MgZn₂S₃ in P31m, no. 157, neutral V_S (next to 2 Mg and 2 Zn), 36-atom host supercell
functional: HSE06 hybrid DFT
calculated max. energy gap near E_F: 3.186 eV
calculated E_LUMO − E_HOMO: 3.186 eV

FrK₂F₃ in P-3m1, no. 164, Cs_Fr, on 1 of 9 sublattice sites
functional: HSE06 hybrid DFT
calculated max. energy gap near E_F: 7.131 eV
calculated E_LUMO − E_HOMO: 7.131 eV

KNa2ScBr6 in R3, neutral Br vacancy (next to 1 Sc), 40-atom cell
functional: HSE06 hybrid DFT
calculated max. energy gap near E_F: 4.095 eV
calculated E_LUMO − E_HOMO: 0.166 eV
total magnetic moment per cell: 1 Bohr magnetons
largest single-site spin moment (m_max): 0.503 Bohr magnetons

chalcopyrite cadmium silicon arsenide in I-42d, no. 122
functional: DD-PBE0
calculated max. energy gap near E_F: 0.993 eV
calculated E_LUMO − E_HOMO: 0.993 eV
experiment: band gap = 1.55 eV

ordered CdSe₀.₂₅Te₀.₇₅ in Pc, no. 7
functional: DD-r²SCANH
calculated max. energy gap near E_F: 1.633 eV
calculated E_LUMO − E_HOMO: 1.633 eV

KGeCl₃ (potassium germanium chloride) in P-1, no. 2
functional: HSE06 hybrid DFT
calculated max. energy gap near E_F: 4.552 eV
calculated E_LUMO − E_HOMO: 4.552 eV

Li4RuH6 in R-3c
functional: LMBJ
calculated max. energy gap near E_F: 3.268 eV
calculated E_LUMO − E_HOMO: 3.268 eV

GaSe, S substituting for Se (site 1 of 3) in a sheet, 1 in 18
functional: HSEsol
calculated max. energy gap near E_F: 2.693 eV
calculated E_LUMO − E_HOMO: 2.693 eV

Rb₄AuBr₃ in Cmmm, no. 65, neutral Au_Br (site 2 of 2), 32-atom host supercell
functional: HISS
calculated max. energy gap near E_F: 3.839 eV
calculated E_LUMO − E_HOMO: 3.839 eV

CdGa₄O₇ in C2/c, no. 15, neutral Oᵢ, 24-atom host supercell
functional: evGW0@r²SCAN
calculated max. energy gap near E_F: 4.221 eV
calculated E_LUMO − E_HOMO: 4.221 eV

InGa2Al3As6 in R3, P substituting for As (site 2 of 4), 1 in 24
functional: r2SCAN meta-GGA
calculated max. energy gap near E_F: 1.294 eV
calculated E_LUMO − E_HOMO: 1.294 eV

Cd₆SSe₂Te₃ in C222, no. 21, Sb_Se, on 1 of 4 sublattice sites
functional: DD-r²SCANH
calculated max. energy gap near E_F: 0.283 eV
calculated E_LUMO − E_HOMO: 0.000 eV
largest single-site spin moment (m_max): 0.330 Bohr magnetons

α-molybdenum trioxide in Pnma, no. 62, Ag_Mo, Ag doping level: 12.5%
functional: DD-r²SCANH
remark: doubtful
calculated max. energy gap near E_F: 1.588 eV
experiment: undoped MoO3 (orthorhombic, Pnma): band gap = 3.03 eV (powder, UV-vis diffuse reflectance)

orthorhombic zinc silicon nitride, vanadium at the Si position, on 1 of 8 sublattice sites
functional: r2SCAN meta-GGA
remark: doubtful
calculated max. energy gap near E_F: 1.824 eV

MgO2 in Pa-3, As substituting for Mg, 1 in 16
functional: r²SCAN+D3(BJ)
remark: doubtful: the cell's symmetry or starting geometry may have kept it from a lower structure
calculated max. energy gap near E_F: 1.996 eV
calculated E_LUMO − E_HOMO: 0.000 eV
experiment: MgO2 (Pa-3): optical gap = 4.41 eV (nanostructure, UV-Vis absorption)

Li₅PbNb₂O₈ in P2, no. 3, middle dopant–dopant configuration
functional: HSE06 hybrid DFT
calculated max. energy gap near E_F: 2.586 eV
calculated E_LUMO − E_HOMO: 0.334 eV

BeAg₂SiTe₄ in I-4, no. 82, Au_Ag (site 1 of 2), on 1 of 16 sublattice sites
functional: HSE06 hybrid DFT
calculated max. energy gap near E_F: 1.750 eV
calculated E_LUMO − E_HOMO: 1.750 eV

MgZnO2 in P-421m
functional: DFT-LDA
calculated max. energy gap near E_F: 1.698 eV
calculated E_LUMO − E_HOMO: 1.698 eV
experiment: Mg0.5Zn0.5O (alloy): band gap = 4.5 eV (film)

Mg₃Cd₃S₂Se₄ in P3m1, no. 156, Cl_S (next to 4 Mg), on 1 of 8 sublattice sites
functional: GAM
remark: doubtful: the moment doesn't fit the electron count, so bands are partly filled on this k-mesh
calculated max. energy gap near E_F: 1.111 eV
calculated E_LUMO − E_HOMO: 0.000 eV

RbBeI₃ in C2/m, no. 12
functional: PBEsol+D3(BJ)
calculated max. energy gap near E_F: 3.716 eV
calculated E_LUMO − E_HOMO: 3.716 eV

Mg2NiO3 in P-3m1, neutral Mg vacancy, 54-atom cell
functional: r²SCAN+rVV10
calculated max. energy gap near E_F: 1.715 eV
calculated E_LUMO − E_HOMO: 0.062 eV

CsClF2 in R-3m
functional: GGA-PBEsol
calculated max. energy gap near E_F: 3.520 eV
calculated E_LUMO − E_HOMO: 3.520 eV

Cu₃Ga₃Se₂Te₄ in C2, no. 5
functional: HSE06 hybrid DFT
calculated max. energy gap near E_F: 1.270 eV
calculated E_LUMO − E_HOMO: 1.270 eV

MgGaSnN₃ in Cc, no. 9, neutral V_Ga, 36-atom host supercell
functional: r²SCANh
calculated max. energy gap near E_F: 1.356 eV
calculated E_LUMO − E_HOMO: 1.356 eV
total magnetic moment per cell: 3 Bohr magnetons
largest single-site spin moment (m_max): 0.725 Bohr magnetons

MnTiF6 in Fm-3m
functional: GGA-PBEsol
calculated max. energy gap near E_F: 1.116 eV
calculated E_LUMO − E_HOMO: 1.116 eV

β-lead dioxide in P4₂/mnm, no. 136, Au_Pb, on 1 of 8 sublattice sites
functional: HSE06 hybrid DFT
calculated max. energy gap near E_F: 0.286 eV
calculated E_LUMO − E_HOMO: 0.000 eV
experiment: undoped PbO2 (β, P42/mnm): optical gap = 1.7 eV

Ga3Al5As7Sb in Cm, neutral Al-on-As antisite (site 6 of 7), 32-atom cell
functional: r2SCAN meta-GGA
remark: doubtful: the moment doesn't fit the electron count, so bands are partly filled on this k-mesh
calculated max. energy gap near E_F: 0.467 eV
calculated E_LUMO − E_HOMO: 0.000 eV

ordered In₀.₂₅Ga₀.₇₅P in P-4m2, no. 115, neutral Ga_In, 32-atom host supercell
functional: HSE06 hybrid DFT
calculated max. energy gap near E_F: 2.151 eV
calculated E_LUMO − E_HOMO: 2.151 eV

Pb₇HgTe₈ in Pmmm, no. 47, Se_Te (site 1 of 5), on 1 of 16 sublattice sites
functional: HSE06 hybrid DFT
calculated max. energy gap near E_F: 0.426 eV
calculated E_LUMO − E_HOMO: 0.426 eV

wolframite-type indium tantalate, Pd_Ta, on 1 of 4 sublattice sites
functional: GGA-PBEsol
calculated max. energy gap near E_F: 1.457 eV
calculated E_LUMO − E_HOMO: 0.000 eV

3R-copper indium oxide
functional: r²SCANh
calculated max. energy gap near E_F: 1.443 eV
calculated E_LUMO − E_HOMO: 1.443 eV

HP-bismuth oxide, Pd_Bi (5-fold site), Pd doping level: 12.5%
functional: GGA-PBEsol
remark: doubtful
calculated max. energy gap near E_F: 0.465 eV
experiment: undoped Bi2O3 (phase not stated): band gap = 2.8 eV (300 K, direct)